Calculated properties

| Crystal | Space group | Case | measured | Functional | Remark | Result |
|---|---|---|---|---|---|---|
| OsGa3(001) surface | P42/mnm, tetragonal | 10.1 Å film | - | vdW-DF2 | - | work function Φ 4.67 eV |
| NbSiC2 | P3m1, trigonal | - | - | PBE | - | DOS near EF (about ±0.4 eV) 0.368 states/eV per atom |
| ordered AlP0.5As0.5 | R3m, rhombohedral | - | - | PBE0@PBE | - | calculated direct gap Eg,dir 3.649 eV |
| alpha-LiBi(110) surface | - | 7.1 Å film | - | PBE | - | work function Φ 4.19 eV |
| ordered Sn0.5Si0.5O2 | C2221, orthorhombic | - | - | PBE | doubtful | mh* (harmonic average over directions) 3.939 mₑ |
| chalcopyrite copper indium telluride(110) surface | - | 4.5 Å film | - | PBEsol+D3 | - | IP 4.71 eV |
| IrNiGe2(010) surface | P21/m, monoclinic | 7.2 Å film | - | r2SCAN | - | DOS near EF (about ±0.2 eV) 0.520 states/eV per atom |
| Ba2LiOsO6(110) surface | Fm-3m, cubic | 5.7 Å film | - | PBEsol | - | work function Φ 3.94 eV |
| Cu | Fm-3m | - | bulk modulus = 138 GPa (293 K, 99.9% purity) | EAM (force field) | - | B0 138 GPa |
| Nb2AsP | Imm2 | (100) surface, 8.4 Å film | - | PBEsol | - | avg. NN distance rNN 2.480 Å; film thickness (nucleus to nucleus) 6.905 Å; shortest interatomic distance 2.353 Å |
| 4H-cadmium iodide | - | 2D sheet, 3 layers | - | PBE+D3(BJ) | - | IP 6.25 eV |
| actinium dihydride(111) surface | Fm-3m, cubic | 6.7 Å film | - | LDA | doubtful: it includes the strain energy of another functional's geometry | surface energy per unit area 0.75 J m⁻² |
| ordered Hf0.5Zr0.5O2(010) surface | Pc, monoclinic | 5.0 Å film | - | HSE06@PBE | - | calculated direct gap Eg,dir 5.415 eV |
| HfZrTi2N4 | I-4m2 | V substituting for Ti (site 1 of 2), 1 in 8 | - | HSE06 | - | total spin moment ms of the cell 0.438 μ_B; largest single-site spin moment (m_max) 1.813 μ_B |
| dichromium carbide | P-3m1, trigonal | - | - | SevenNet-l3i5 (machine-learned potential) | - | mean atomic volume 9.9 A^3/atom |
| CaCu5-type LaCu5 | P6/mmm, hexagonal | - | - | PBE | - | DOS near EF (about ±0.4 eV) 0.615 states/eV per atom |
| anatase titanium dioxide | - | - | band gap = 3.2 eV (anatase) | HSE06 | - | calculated energy band gap 3.60 eV |
| Ca2Pd3Ge | R-3m | neutral Ca-on-Ge antisite, 24-atom cell, from the pure elements | - | PBEsol | - | E_form 2.55 eV |
| ZnAlGaSe4 | I-4 | - | - | PBEsol | - | mean atomic volume 23.6 A^3/atom |
| NiCu4 | C2/m | (001) surface, 10.9 Å film | - | r2SCAN+rVV10 | - | work function Φ 4.51 eV |
| NiCuAl2 | P4/mmm | (110) surface, 6.1 Å film | - | r2SCAN | - | work function Φ 4.81 eV |
| Li3YBi2 | P-3m1, trigonal | - | - | PBE | doubtful | DOS near EF (about ±0.2 eV) 0.068 states/eV per atom |
| SbO2F | P42/mmc, tetragonal | - | - | PBEsol | doubtful | DOS near EF (about ±0.4 eV) 0.151 states/eV per atom |
| ordered KBa1.5SrCa0.5 | R3m, rhombohedral | - | - | PBE | - | ρ 2.428 g/cm3; avg. NN distance rNN 4.203 Å; lattice constant a 6.988 Å; lattice parameter c 34.23 Å; average bond length from Sr to its 8 closest atoms 4.280 Å; average bond length from Ca to its 8 closest atoms 4.235 Å |